Computed values

Crystal; Space group; measured; Theory; Result
hcp Pt; P63/mmc; Pt (Fm-3m): volume 15.08 Å³/atom (diffraction); DFT-r2SCAN; volume per atom 15.4 Å³ per atom
Co2Pd; P-3m1; -; DFT-PBEsol; net magnetization 1.24 μB/atom